Calculated properties

Compound & Space group & System & Functional & Remark & Calculated Eg [eV] & lab value \\
\hline
TiPbS2Se2 & P3m1 & on the lattice of TiSnS2Se2 & rev-vdW-DF2 & - & 0.00 & - \\
orthorhombic CuGaCl4 & Cmmm, no. 65 & at 6 GPa & HSE06 & - & 1.73 & - \\
CdSn2ZnO4 & P4mm & - & rVV10 & - & 1.05 & - \\
monoclinic Ta3VC4 & P21/m, no. 11 & biaxially strained by -2% in the (001) plane & PBE & - & 0.00 & - \\
rhombohedral Ba2BiTaS6 & R-3, no. 148 & - & HSE06@PBE & - & 1.66 & - \\
tetragonal CdPbO2 & P4mm, no. 99 & - & HSE06 & doubtful: the step to a band edge, which was taken from another method's bands, may not hold here & 1.19 & - \\
rhombohedral BiFe2AlO6 & R3, no. 146 & sheared by +3.6% between the [1-100] and [0001] axes & HSE06 & - & 2.55 & - \\
tetragonal BaSrF4 & P4/mmm, no. 123 & - & PBE & - & 6.45 & - \\
SiGe & Pmma & - & GW (G0W0 from PBE) & - & 0.82 & Si0.5Ge0.5 (alloy, amorphous): optical gap = 1.43 eV (film, hydrogenated a-Si,Ge:H, about 50 at.% Ge, magnetron sputtered, Tauc plot) \\
InAlAsBi & Pm & on the lattice of InAlAsSb & HSE06 & - & 0.00 & - \\
trigonal GeSiO4 & P321, no. 150 & biaxially strained by -2.4% in the (0001) plane & HSE06@PBE & - & 5.96 & - \\
BiHF2 & P4/mmm & - & HSEsol & doubtful: the step to a band edge, which was taken from another method's bands, may not hold here & 0.00 & - \\
Pb2ZrSnO6 & P4mm & - & HSEsol & - & 3.39 & - \\
trigonal Hg2AsBr & P3m1, no. 156 & fixed Cd2AsBr cell & PBEsol & - & 0.00 & - \\
Pb2SnTiO6 & P21/c & +3% biaxial strain in the (001) plane & HSE03 & - & 2.37 & - \\
YAlO3 & Pnma & - & PBE0@PBE & - & 8.40 & - \\
La3ReO8 & Cmcm & +2.25% shear strain between [010] and [100] & HSE06@PBE & - & 3.42 & - \\
monoclinic SnCSi2O8 & C2, no. 5 & -2.25% biaxial strain parallel to (001), zero out-of-plane strain & PBEsol0 & - & 5.43 & - \\
orthorhombic SbGaB2N4 & Amm2, no. 38 & - & LDA & - & 0.00 & - \\
tetragonal CdZnO2 & P-4m2, no. 115 & biaxially strained by +2.4% in the (001) plane & r2SCAN+D3(BJ) & - & 0.42 & - \\
trigonal MgZn3O4 & P3m1, no. 156 & - & PBE+D3(BJ) & - & 1.24 & Mg0.25Zn0.75O (alloy, wurtzite, P63mc): band gap = 3.8 eV (film, 300 K, optical absorption) \\
WZ indium phosphide & - & - & PW91 & - & 0.51 & InP (P63mc): band gap = 1.42 eV (nanostructure, 300 K, photoluminescence) \\
orthorhombic KLaRu2O6 & Amm2, no. 38 & biaxially strained by +1.5% in the (001) plane & r2SCANh & - & 0.00 & - \\
Y3Sc4GaN8 & Pmmm & +2% uniaxial strain along [100], other dimensions held & HSE06+D3(BJ)-ATM & - & 1.13 & - \\